DFT results

crystal, space group, theory, remark, volume per atom [Å^3/atom], measured
hexagonal Laves phase ZrAl₂, -, EAM (force field), -, 18.6, -
WMoSe₄, Cc, SevenNet-l3i5+D3(BJ) (machine-learned potential), -, 19.8, -
B₄SbAs₃, P-43m, DFT (LDA), -, 14.3, -
Sc₃InN₄, Pm-3m, DFT (r2SCAN), -, 11.7, -
InGa₂As₃, Imm2, PET-MAD-S 1.6+D3(BJ) (machine-learned potential), -, 24.2, -
hafnon (HfSiO₄), -, DFT-PBEsol, -, 10.8, volume = 10.73 Å³/atom (diffraction)
TaNbO₅, Pmc2₁, DFT (r2SCAN), -, 17.2, -
Al₄Te₂SeS, P3m1, PBE+D3(BJ), -, 26.6, -
In₂GaAlSe₆, Cm, PBE+D3(BJ), -, 26.7, -
Al₄TeSSe₂, P3m1, LDA+SOC, -, 24.5, -
CdGeI₄, Pm, DFT (LDA), -, 33.2, -
Sn4S5Se3, Pm, PBE+D3(BJ), -, 23.7, -
HfZr₂N₃, Immm, MACE-MPA-0 (machine-learned potential), -, 12.0, -
HfTi2N2O, I4mm, SevenNet-0 (machine-learned potential), -, 10.4, -
Lu2Si2O7, C2/m, DFT-PBEsol, -, 12.6, "volume = 12.51 Å³/atom (293 K, diffraction)"
KNaTe, Pnma, DFT-PBE, -, 34.8, volume = 33.78 Å³/atom (diffraction)
ZnNi₃TiSiO₈, R3m, CHGNet 0.3.0 (machine-learned potential), -, 10.3, -
VSnS₃Se, P2₁/m, PBE+D3(BJ), -, 20.4, -
LuY₂Ni₃Sb₃, P3m1, DFT-PBE, -, 21.1, -
Sn₃GeO₈, P2/m, rigid-ion Morse (force field), -, 11.3, -
MgCdTe₂, R3m, PBE+D4, -, 34.2, -
Ni₂B, I4/mcm, DFT-PBE, -, 8.8, volume = 8.82 Å³/atom (diffraction)
Sn, I4₁/amd, DFT-PBEsol, -, 35.4, Sn (I4/mmm): volume = 29.51 Å³/atom (diffraction)
MgAl, R-3m, DFT (r2SCAN), -, 19.0, -
diamond-cubic Ge, Fd-3m, DFT-PBE, -, 24.0, "volume = 22.63 Å³/atom (298 K, diffraction)"
Ca2HfZrTe6, P21/c, PET-MAD-S 1.6 (machine-learned potential), -, 31.1, -
SnSiO₄, P2₁2₁2, DFT-PBEsol, -, 9.7, -
CuSO₄, Cmcm, DFT-PBEsol, -, 11.0, CuSO4 (Pnma): volume = 11.36 Å³/atom (diffraction)
Na₄Br₃Cl, Pm-3m, DFT (r2SCAN), doubtful: the differences between the cells may be largely numerical noise or rounding, 24.7, -
ScInO₃, R-3, DFT (LDA), -, 11.8, -
CsKCd₂Cl₆, Fm-3m, MACE-MPA-0 (machine-learned potential), -, 29.9, -
SnGeO4, Cmmm, DFT-PBE, -, 11.1, -